Ca2Ag3La (P4/mmm) was studied in LDA, where its DOS within ~0.2 eV of EF equals 0.806 states/eV per atom.
Zn5NiO6 (C2/m) was studied in rigid-ion Morse (force field) (remark: without LO-TO splitting), where its highest phonon wavenumber at q = 0 (without LO–TO splitting) equals 724 1/cm.
In2GaP2Sb (I-4m2) was studied in PET-OMat-S (machine-learned potential), where its VRH shear modulus G equals 24.45 GPa, its VRH-averaged elastic modulus E equals 63.39 GPa, its elastic tensor component C11 equals 85.47 GPa, its elastic tensor component C12 equals 29.06 GPa, its elastic tensor component C13 equals 40.43 GPa and its elastic tensor component C33 equals 76.40 GPa.
Within r2SCAN, ZrNi6P4 (P-6m2) is found to have a crystallographic density Dx of 7.210 g/cm³, an average nearest-neighbor distance of 2.286 angstrom, a unit-cell parameter a of 6.551 angstrom, a length of lattice vector c of 3.515 angstrom and a Zr-site bond length averaged over the 12 nearest neighbours of 2.811 angstrom.
2H-GaP was studied in HSE06 (remark: doubtful: it includes the strain energy of another functional's geometry), where its energy relative to zinc blende equals 8.82 meV/atom.
Na3MnH6 (R-3) was studied in r2SCAN (remark: doubtful), where its orientationally averaged effective hole mass (harmonic average) equals 6.907 m_e.
Within HSE06, Pd2CuAl3 (P-3m1) is found to have a minimum optical phonon frequency ω_min at the Γ point (imaginary modes negative) of 93.69 1/cm.
Within PET-OMAD-S (machine-learned potential), Ti8Mo2NiPt (I4/mmm) (remark: without LO-TO splitting) is found to have a highest phonon wavenumber at q = 0 (without LO–TO splitting) of 283 1/cm.
Within HISS, Ti2SiN (R3m) is found to have a DOS within ~0.2 eV of EF of 0.224 states/eV per atom and a ⟨vF⟩ of 7.471 10⁵ m/s.
ScNiF6 (R-3) was studied in r2SCAN, where its magnetization M equals 0.4 μB/atom.
Within HSE06, MgZrIrIn (F-43m) (-1.5% uniaxial strain parallel to [110]) is found to have a theoretical band-gap energy of 1.1 eV.
In experiments on AgInTe2 (chalcopyrite, I-42d), the thermal conductivity is 1.55 W/(m K). Within PBEsol, AgInTe2 (P-4m2) (remark: doubtful: two programs disagree under PBEsol) is found to have a phonon thermal conductivity κph in the plane normal to c at 300 K of 3.061 W/m-K.
MnRu3Ga2 (P-3m1) was studied in PBEsol (remark: without LO-TO splitting), where its highest phonon wavenumber at q = 0 (without LO–TO splitting) equals 262 1/cm.
As measured, PbSnO3 (phase not stated) has a static permittivity of 12 (ceramic, 293 K, at 1 MHz, high dielectric loss). Within PBEsol, PbSnO3 (R-3) is found to have a static dielectric constant of 11.
Within PET-MAD-S 1.6 (machine-learned potential), CuPt-ordered Ga2AsSb (R3m) ((0001)-plane biaxial strain: +3%) is found to have an atomic volume of 27 Å3/atom.
In experiments on unstrained Nb (Im-3m), the volume is 17.98 Å³/atom (diffraction). Nb (Fddd) ((010)-plane biaxial strain: +0.75%) was studied in GFN1-xTB (tight binding) (remark: doubtful: it relaxed to a cell whose proportions differ from the given one's by over 8%), where its atomic volume equals 20 Å3/atom.